Simulation summary

## ScInSSe (R3m)
PET-OMat-S (machine-learned potential) results
volume per atom: 24.5 A^3/atom

## SrCF (C2/m)
SevenNet-0+D3(BJ) (machine-learned potential) results
volume per atom: 17.9 A^3/atom

## Cs3Au2Br (Immm), at 4 GPa
vdW-DF3-opt2 results
volume per atom: 35.3 A^3/atom

## vanadium monoselenide (P63/mmc), ε_[0001] = +2%, uniaxial
BLYP results
remark: not the ground state
volume per atom: 20.5 A^3/atom
experimental value: unstrained VSe (P63/mmc): volume 16.59 Å³/atom (diffraction)

## pyrite iron disulfide (Pa-3)
LDA results
volume per atom: 12.4 A^3/atom
experimental value: volume 13.24 Å³/atom (diffraction)

## InBi2AsTa4O16 (P1)
r2SCAN results
volume per atom: 13.0 A^3/atom

## TaGe (I41/amd)
mBEEF results
volume per atom: 16.0 A^3/atom

## RbK3S2 (P-4m2)
PET-OMAD-S (machine-learned potential) results
volume per atom: 34.1 A^3/atom